We ran PET-OMAD-S (machine-learned potential) on trigonal CdSiN2 [P3m1] and found that its volume is 12.0 Å³ per atom.
We ran PBEsol on tetragonal Zr2TiN2O [I4/mmm] and found that its volume is 11.1 Å³ per atom.
When HfTi3O8 [Cmmm] (+1% biaxial strain in the (001) plane) is calculated with LDA, the volume is 10.7 Å³ per atom.
We ran PBE+U on orthorhombic Li2NiInF7 [Imma] and found that its volume is 12.7 Å³ per atom.
When hexagonal Zn2Al2O5 [P63/mmc] is calculated with rigid-ion Morse (force field), the volume is 10.0 Å³ per atom.
We ran PET-OMAD-S+D3(BJ) (machine-learned potential) on orthorhombic CdZnGe4O10 [Amm2] (remark: doubtful: it relaxed to a cell whose proportions differ from the given one's by over 8%) and found that its volume is 11.1 Å³ per atom.
We ran PBE on monoclinic Ir2PtCuAl4 [Pm] (-1% uniaxial deformation along [100]) and found that its volume is 14.4 Å³ per atom.
We ran PBE+D3(BJ) on 2H-tin(IV) sulfide [P-3m1] (-1% uniaxial deformation along [1-100]) and found that its volume is 22.4 Å³ per atom.
When Heusler FeCo2In [Fm-3m] (at p = 3 GPa) is calculated with PBE, the volume is 13.1 Å³ per atom. Experiment gives FeCo2In (Fm-3m) at ambient pressure a volume of 11.67 Å³/atom (diffraction).
When hexagonal niobium disulphide [P63/mmc] is calculated with PBE+D3(BJ), the volume is 18.1 Å³ per atom.
When rhombohedral Li4Cd2PbSn [R-3m] is calculated with SevenNet-l3i5 (machine-learned potential), the volume is 19.6 Å³ per atom.
We ran SevenNet-0 (machine-learned potential) on cubic Y3TlZnP4 [P-43m] (-1.6% uniaxial deformation along [111]) and found that its volume is 30.2 Å³ per atom.